Computed values

r2SCAN+rVV10 gives a (001)-oriented surface of monoclinic intermetallic PtNiZn₃ [#15] (film thickness 8.6 Å) a workfunction of 4.89 eV.
DFT-r2SCAN predicts that monoclinic CaBiS₂Cl [#12] has an electron effective mass m* of 0.41 mₑ.
DFT-HSE06 gives SrBi2S4 [Cmcm] a unit cell dimension a of 4.025 Å, a unit cell dimension b of 13.32 Å and a unit cell dimension c of 13.67 Å.
DFT-PBEsol gives tetragonal Ba₂CuBiO₆ (barium copper bismuth oxide) [#139] a unit cell dimension a of 5.765 Å and a unit cell dimension c of 8.259 Å.
r2SCAN+SOC predicts that the (10-10) surface of MgYAl [P63/mmc] (13.1 Å film) has a density of states N(E) averaged over approximately E_F ± 0.2 eV of 0.766 states/eV per atom.
HSE06+D3(BJ) gives tetragonal Bi₂OS₂ [#129] a theoretical largest spacing between adjacent energy levels near the Fermi level of 1.153 eV and a theoretical ε(lowest unoccupied) − ε(highest occupied) of 1.153 eV. When it is measured, the optical gap is 0.99 eV (from a Tauc plot that assumes a direct transition, at an unstated temperature, by diffuse reflectance, on a powder).
DFT-r2SCAN gives a (110)-oriented surface of tetragonal intermetallic TiTa₄W₅ [#123] (film thickness 6.8 Å) a workfunction of 4.87 eV.
PBEsol+D3(BJ) predicts that a (010)-oriented surface of orthorhombic SiGeO₄ [#65] (film thickness 6.1 Å) has an E_vac − E_CBM of 5.59 eV.
rev-vdW-DF2 predicts that the (111) surface of L12 AgCu3 [Pm-3m] (8.6 Å film) (remark: doubtful: it includes the strain energy of another functional's geometry) has a surface energy of 1.33 J/m^2.
DFT-HSE06 predicts that Mn6Co5Ni [Immm] has a density of states N(E) averaged over approximately E_F ± 0.4 eV of 0.661 states/eV per atom, a near-E_F spin polarization of -66.44 % and a highest spin magnetic moment among all atomic sites of 3.624 μB.
HSE03+SOC predicts that a (110)-oriented surface of monoclinic intermetallic Nb₄Ru [#12] (film thickness 12.7 Å) (remark: doubtful: it includes the strain energy of another functional's geometry) has a surface energy of 2.74 J/m^2.
DFT-PBEsol gives germanium replacing aluminum (Ge_Al) (next to 6 Al and 6 Ti) in tetragonal intermetallic TiAl₂ [#141] (1/16 substitution) an energy of substitution of -0.01 eV.
SOGGA predicts that monoclinic SnWMoSe₃S₃ [#8] (remark: doubtful: it includes the strain energy of another functional's geometry) has a ΔE_mix vs. Cm SnWMoS₆ and Cm SnWMoSe₆ of 4.173 meV atom⁻¹.
DFT-PBEsol predicts that tetragonal Ca₂Rh₄AlSi₃ (calcium rhodium aluminum silicide) [#115] has a density of states N(E) averaged over approximately E_F ± 0.4 eV of 0.428 states/eV per atom.
HSEsol gives magnesium replacing strontium (Mg_Sr) in cubic strontium ferrate(IV) (1/7 substitution) a net spin magnetization integrated over the cell of 28 μB and a highest spin magnetic moment among all atomic sites of 3.615 μB.
DFT (LDA) predicts that silver replacing gold (Ag_Au) in L10 AuCu [#123] (1/16 substitution) (remark: doubtful: it includes the strain energy of another functional's geometry) has an energy of substitution of 0.24 eV.